| Compound | Space group | Case | Functional | Remark | Result | measured |
|---|---|---|---|---|---|---|
| Au$_2$GaMg$_2$ | Fdd2 | - | DFT (LDA) | - | average volume per atom 17.6 Å³ per atom | - |
| MnNa$_2$Se$_4$Si | P$\bar{4}$ | +1% biaxial strain in the (100) plane | HSE12 | - | theoretical direct gap E$_g$,dir 3.332 eV; largest atomic spin magnetic moment 4.467 μB | - |
| AcCsTe$_2$ | P6$_3$/mmc | - | SCAN+rVV10 | - | theoretical direct gap E$_g$,dir 2.461 eV | - |
| monoclinic Pb6SSeTe4 | Cm, #8 | - | GFN1-xTB (tight binding) | - | wavenumber of the lowest-lying optical phonon at the Brillouin zone centre (negative if imaginary) 30.29 cm^-1 | - |
| Rb2Al2BiAsH2 | Pm | -2.4% uniaxial strain along [010] | DFT-PBEsol | - | average volume per atom 25.2 Å³ per atom | - |
| AlGaN$_4$Sc$_2$ | I$\bar{4}$ | -3% uniaxial strain along [110] | DFT-PBEsol | - | elastic strain energy 4.894 meV/atom; uniaxial stress (+ tensile, − compressive) -4.321 GPa | - |
| UFeS3 | Cmcm | +2.4% uniaxial strain along [001] | PBEsol+SOC | - | theoretical bandgap 0.00 eV | - |
| AlGaInIr$_2$PdTa$_3$ | Pm | +1.5% uniaxial strain along [001] | DFT (r2SCAN) | - | cell length a 7.547 Å; lattice parameter b 2.918 Å; unit-cell edge length c 7.700 Å; mass per unit volume 14.12 g/cm3; mean nearest-neighbour distance 2.665 Å; shortest In–neighbor distance in the first coordination shell 2.704 Å | - |
| D03 triiron aluminide | - | +1.5% uniaxial strain along [110], other dimensions held | HSEsol | - | theoretical bandgap 0.00 eV | unstrained Fe3Al (Fm-3m): band gap 0 eV (metallic, no gap) |
| Ca2Ni3P | R-3m | - | PET-OMat-S (machine-learned potential) | - | E$_{form}$ -0.43 eV/atom | - |
| CoCu$_4$Ni$_2$Pt | I4mm | - | PET-OMat-S (machine-learned potential) | - | compression modulus 175 GPa | - |
| MoS$_6$SnV | P3m1 | - | rev-vdW-DF2 | - | E$_{form}$ -0.68 eV/atom | - |
| C$_6$HfSi$_4$Zr | Cm | +2% biaxial strain in the (001) plane | DFT-PBEsol | - | theoretical bandgap 0.39 eV | - |
| InIrRh$_6$ | P4/mmm | -1.5% uniaxial strain along [001] | DFT (r2SCAN) | - | mean strain normal to the load axis 0.491 % | - |
| AuBaSn$_3$ | I4mm | -3% biaxial strain in the (001) plane, other dimensions held | revTPSS | - | average DOS within approximately ±0.2 eV of the Fermi level 0.220 states/eV per atom | - |
| F$_6$Hg$_2$Sn | P$\bar{6}$2m | - | DFT (r2SCAN) | - | average DOS within approximately ±0.2 eV of the Fermi level 0.092 states/eV per atom | - |
| CoPtNi2Ag4 | I4mm | - | DFT-PBEsol | - | E$_{form}$ 0.28 eV/atom | - |
| LaMoO$_4$ | I4$_1$/a | - | DFT (r2SCAN) | - | average volume per atom 14.2 Å³ per atom | - |
| Ba$_2$CoMg$_4$Pt | Pm | - | hybrid DFT (HSE06) | - | average DOS within approximately ±0.4 eV of the Fermi level 0.471 states/eV per atom; spin polarization near the Fermi level -0.34 %; largest atomic spin magnetic moment 1.935 μB | - |
| C$_2$HgN$_2$S$_2$ | C2/m | - | SevenNet-l3i5+D3(BJ) (machine-learned potential) | - | average volume per atom 19.0 Å³ per atom | volume 20.12 Å³/atom (diffraction) |
| HfS$_4$Sn | P$\bar{3}$m1 | - | GW (G0W0 from PBEsol) | - | theoretical bandgap 1.85 eV | - |
| C18H10Te4 | P-1 | - | r2SCAN+D3(BJ) | without LO-TO splitting | highest-frequency Γ mode without LO–TO splitting 3208 cm^-1 | - |
| Ti$_5$Zr | Amm2 | - | DFT (r2SCAN) | - | average volume per atom 18.4 Å³ per atom | - |
| C52H32N6 | P-1 | at 1.5 GPa | HSE06+D3 | - | cell length a 7.949 Å; lattice parameter b 8.393 Å; unit-cell edge length c 14.38 Å; mass per unit volume 1.461 g/cm3; mean nearest-neighbour distance 1.161 Å; shortest C–neighbor distance in the first coordination shell 1.076 Å | C52H32N6 (P-1): a = 8.654, b = 8.868, c = 14.316 Å (single crystal, 295 K, single-crystal X-ray diffraction, on the paper's own axes) |